Computed values

| crystal | space group | method | average volume per atom [Å³/atom] | experiment |
|---|---|---|---|---|
| AgAl4Co2Cu | C222 | DFT (LDA) | 12.5 | - |
| MgAg2Zn | P4/mmm | PET-OMat-S (machine-learned potential) | 17.3 | MgAg2Zn (Fm-3m): volume 16.78 Å³/atom (diffraction) |